First-principles data

formula; space group; system; method; result; experimental value
1T-titanium(IV) selenide; P-3m1, No. 164; -; r2SCAN+D3(BJ); volume per atom 21.8 A^3/atom; volume = 21.60 Å³/atom (diffraction)
Al2GeI2; -; sheet, two layers, parallel, I over Ge; PBE+D3(BJ); "lattice parameter a 3.874 angstrom; mean nearest-neighbour distance 2.742 angstrom; z_max − z_min of the atomic positions 16.48 angstrom; distance between the centres of the two layers 9.978 angstrom"; -